DFT results

We ran r2SCAN ΔSCF on silver on the zinc site in ZnO (charge -1, atom: O with 3 Zn at 1.91 to 1.92 Å and 1 Ag at 2.30 Å, 2.3 Å from the defect) (remark: such values missed their lab check) and found that its O 1s core-level binding energy shift from the defect-free crystal is -1.06 eV, its initial-state term of ΔE_B(O 1s) (defective minus perfect crystal) is -0.97 eV and its ΔE_B(O 1s) due to final-state effects (vs. the pristine host) is -0.09 eV.
We ran HSE06 on r2SCAN geometries on an In atom (with a share of the trapped electrons; neighbours O at 2.21, 2.26, 2.39, 2.40 and 2.40 Å; nearest metal Ga at 3.07 Å; 1.78 Å from the defect) at an O vacancy (charge 0; the missing O was bonded to 3 In and 1 Zn; nearest metals Zn at 1.7 Å, In at 1.8 Å, In at 2.6 Å, In at 3.1 Å and In at 3.3 Å) in amorphous InGaZnO4 (cooled at 3 K/ps) (remark: such values missed their lab check, which had only other elements; a learned potential made the glass) and found that its ¹¹⁵In NMR quadrupolar coupling parameter C_Q is -226 MHz and its asymmetry parameter of the nuclear quadrupole interaction is 0.47.
We ran r2SCAN+rVV10 on tetragonal (P42/nmc) Hf0.5Zr0.5O2 with Dy on 12.5% of the cation sites and compensating vacancies on 3.12% of the O sites (stress-free, one quasi-random Hf14Zr14Dy4O62 cell) (remark: the tetragonal cell is distorted, and is tetragonal only on average; nearer to cubic than to tetragonal) and found that its V/N_cation is 33.67 Å^3.
We ran DD-PBE0 on HSE06 geometries on an interstitial nitrogen atom in GaAs (charge 0, spin 1/2, about C2v symmetry, nucleus: N with 1 As at 1.78 Å and 2 Ga at 1.91 to 1.92 Å, part of the defect, 1.78 Å from the atom with the most spin) and found that its a_iso(¹⁴N) is 2.09 MHz, its axial part b of the ¹⁴N hyperfine interaction (A∥ = a_iso + 2b) is 3.91 MHz, its e²Qq/h (¹⁴N) is -4.26 MHz and its ∫(ρ↑ − ρ↓) dV over the atom's Voronoi cell is 0.068 electrons.
We ran ωB97M(2)//PBE0-D3(BJ) on the gas-phase reaction Sn(nBu)Cl3 → SnCl3 + nBu and found that its bond strength as the dissociation enthalpy at T = 298 K is 287.9 kJ/mol.
When a Cl atom (in BCl2; bonded to B, and to 2 Mo of the surface) of the adsorbed product of the step BCl3 → BCl2* + Cl* on bare Mo(110) (coverage 0.89 per nm²) is calculated with RPBE ΔSCF on r2SCAN+rVV10 geometries (remark: not checked against measurements; the product may have lower forms), the chemical shift of the chlorine 2p3/2 binding energy relative to chlorine bonded to boron in BCl3 vapour, corrected by adding the work function of the adsorbate-free surface is -2.42 eV.
We ran rev-vdW-DF2 on the band of the rock of NH2 bonded to two Si (one mode per cell) at the reacting site before the step N-MoF5* + N2H4 → N-MoF4(NHNH2)* + HF (earlier: MoF6 binds at N-H and loses F as HF; one surface proton had also moved) on (0001)-oriented β-Si3N4 with 6.0 NH2 and 6.0 NH surface species per nm² (cell area 1.5 nm²) (remark: such values missed their lab check in r2SCAN+rVV10; less sure, as it couples to atoms that were held) and found that its harmonic wavenumber is 770 cm^-1.
When a surface Rh atom (bonded to 9 Rh, and to C of the adsorbate; 0.1 Å above the adsorbate-free surface's top heavy atom; one of 3 alike) beside intact adsorbed CF on bare Rh(111) (coverage 1.01 per nm²) is calculated with r2SCAN+rVV10, the smallest bond length d(Rh–Rh) is 2.64 Å, the longest Rh–Rh bond length is 2.77 Å and the length of the Rh-C bond to the adsorbed species is 1.96 Å.
When one added water molecule (whole or as two hydroxyls) in amorphous In-Zn oxide (In:Zn = 5:1) (at a site beside a void where it rests at charge 0 as two hydroxyls, with O bonded to In at 2.14 Å, In at 2.16 Å, and O bonded to In at 2.29 Å, In at 2.29 Å, In at 2.34 Å) is calculated with DD-PBE0 (remark: a learned potential made the glass; not checked against measurements, and a related check on crystals missed; one site in one model; includes a lasting rearrangement of the glass), the reaction energy for dissociation of the molecule into two hydroxyls is -1.19 eV.
We ran r2SCAN molecular dynamics on the recoil ejection of SiCl from the surface of pristine Si(100) in the p(2×2) buckled-dimer reconstruction after an uptake of 3.4 Cl atoms nm⁻² (1.18 nm² cell, 0 K, one simulation of a 9.252 eV kick along the outward normal to the whole SiCl unit, which is anchored by 3 Si-Si bonds and whose Si sits 1.94 Å below the top atom) and found that its kinetic energy of SiCl along the surface normal at t = 9.83 fs is 8.29 eV, its kinetic energy of SiCl along the surface normal at t = 20.48 fs is 6.22 eV, its kinetic energy of SiCl along the surface normal at t = 34.36 fs is 3.91 eV, its kinetic energy of SiCl along the surface normal at t = 51.15 fs is 2.70 eV, its kinetic energy of SiCl along the surface normal at t = 69.59 fs is 1.85 eV and its kinetic energy of SiCl along the surface normal at t = 93.03 fs is 1.14 eV.
We ran a mean-field microkinetic model on optB88-vdW//rev-vdW-DF2 (worse than guessing on published processes) on thermal ALD of TiAl on Al-terminated γ-TiAl(110) from TiBr4, then Al(CH3CH(CH2)CH3)3 (doses: 10 Pa for 2 s then 100 Pa for 10 s, with 5 s purges) (remark: this model missed its lab check; saturation is unsure, as dense layers rebuild the surface; growth, off the film's composition, with solid TiH2 favoured; the co-reactant alone keeps depositing its own metal; the outcome rests on a by-product's vapour pressure, which is very unsure) and found that its net areal density of Al atoms added per cycle at 200 °C is 13 atoms/nm² and its net areal density of Ti atoms added per cycle at 200 °C is 4.3 atoms/nm².
When a surface N atom (bonded to 2 H, and to Si of the adsorbate; donating an H bond to N; 2.8 Å above the adsorbate-free surface's top heavy atom) beside reacted Si2Cl6 (split into Cl5H2NSi2 (with NH2 from the slab, with no bond to the surface) and Cl (on Al)) on AlN(0001) surface with 3/4 of the topmost Al atoms terminated by NH2 and the remaining 1/4 by NH3 (surface coverage 1.00 nm⁻²) is calculated with r2SCAN ΔSCF on r2SCAN+rVV10 geometries (remark: its lab check passed, but had no case like this; the slab has an unscreened polarization field; other products may be lower), the final-state component of the N 1s CLS (referenced to the substrate line) is 1.11 eV.
We ran ωB97M-V//ωB97X-D3(BJ) on gaseous YCl3(NH3) (name: amminetrichloroyttrium) and found that its energy of the relaxed cation relative to the cation at the neutral geometry is -0.97 eV and its ΔE for anion relaxation from the neutral equilibrium structure is -0.24 eV.
When Hf0.5Zr0.5O2 (polar orthorhombic Pca2₁) doped with Sc on 6.25% of the cation sublattice and charge-balanced by vacancies on 1.56% of O sites ((111) thin film, in-plane biaxial strain +2%, one Hf15Zr15Sc2O63 quasirandom supercell, homogeneous ferroelectric switching with the path passing through the tetragonal polymorph) is calculated with HSE06 on r2SCAN+rVV10 geometries (remark: not checked against measurements), the ΔE_sw (switching barrier) is 35.8 meV per formula unit.
We ran rev-vdW-DF2 on the dissociation step *CHCC → *CHC + *C on the (111) facet of Al3Sc terminated by both Al and Sc (remark: not checked against measurements; an adsorbed atom has sunk below the surface) and found that its reaction energy with each species adsorbed separately is 0.09 eV.
When a short-circuited thin-film capacitor of (001)-oriented P4mm PbTiO3 contacted by the RuO2 planes of two SrRuO3(001) electrodes (abrupt interfaces, cubic perovskite SrRuO3 strained to match a single-domain, PbO-terminated film of 17 cation planes, biaxial film strain -2%) is calculated with r2SCAN+rVV10 (remark: not checked against measurements; carriers spilled into the film in r2SCAN+rVV10, so barriers and fields reflect a pinned band edge, not the interface), the out-of-plane polarisation P_⊥ (film-centre structure, zero field) is 94.5 μC/cm2.
When the gas-phase reaction GaMe2(OMe) → GaHMe2 + HCHO is calculated with ωB97M-V//PBE0-D3(BJ) (remark: not checked against measurements; the saddle lies below the separated products), the H_TS − H_reactants at 298 K, single step is 147.2 kJ/mol, the Gibbs free energy of activation at 298 K and 1 bar (one step) is 150 kJ/mol, the Gibbs free energy of activation at 500 K and 1 bar (one step) is 152 kJ/mol and the Gibbs free energy of activation at 700 K and 1 bar (one step) is 153 kJ/mol.
When the aqueous cleavage of the Si-O bond of Si(OH)2-O in the ring Si(OH)2O(Si(OH)2O)3 (a cluster model of SiO2) by HF (3 further explicit waters, etchant at 1 mol/L, associative path) is calculated with ωB97M-V/SMD//B3LYP-D4 (remark: this method missed its lab check), the Gibbs free energy change from the separated reactants to the product complex at 25 °C is -7.0 kJ/mol.
When HfAs2 (Pnma) (lattice constants ordered as b < a < c) is calculated with DFT (r2SCAN), the lattice constant a is 6.801 Å, the unit-cell edge length b is 3.696 Å and the c is 8.975 Å. When HfAs2 (Pnma) is measured, a = 6.768, b = 3.672, c = 8.934 Å (powder X-ray diffraction, on the paper's own axes).
When a C atom (bonded to O and Mo; one of 4 alike) of intact adsorbed Mo(CO)6 on p(2×2)-O/Ir(111) (0.25 ML, fcc hollow) (surface coverage 0.98 nm⁻²) is calculated with PBEsol ΔSCF on r2SCAN+rVV10 geometries (remark: its lab check passed, but had no case like this; partly dissociated, with a bond stretched by over 18%; at best metastable, as a reacted form is lower; a bond of the surface opens), the C 1s BE (vs. E_F, one-point calibration to experiment) is 286.10 eV.
We ran r2SCAN+rVV10 on a C atom (bonded to H and 2 C) of gaseous trifluoroacetylacetone (enol) (Htfac) (one molecule in free space) and found that its bonded C–H distance is 1.08 Å, its smallest bond length d(C–C) is 1.38 Å and its longest C–C bond length is 1.41 Å.
When a free-standing 0.63 nm diameter [100] nanowire of ZrN (Fm-3m) (Zr6N6 per period, 12 atoms in total) is calculated with PBEsol + non-self-consistent spin-orbit coupling on rescaled r2SCAN geometries, the g(E_F), electronic density of states per atom at the Fermi level is 0.375 states/(eV atom).
We ran ωB97M-V without VV10//ωB97X-D3(BJ) on gaseous ClO3F (name: fluorotrioxochlorine) (remark: not checked against measurements) and found that its static electronic polarizability (α_xx + α_yy + α_zz)/3 is 4.58 Å^3.
We ran ωB97M-V/SMD//B3LYP-D4 on the aqueous cleavage of the B-O bond of B(OH)2-OPO(OH)2 (a cluster model of borophosphosilicate glass) by HF with H3O⁺ (associative alternative to the most favorable pathway found, 1 M etchant as a preformed complex, 3 added explicit waters) (remark: this method missed its lab check) and found that its effective activation Gibbs energy at 25 °C (maximum rise above the lowest preceding minimum, reactants included) is 32.6 kJ/mol.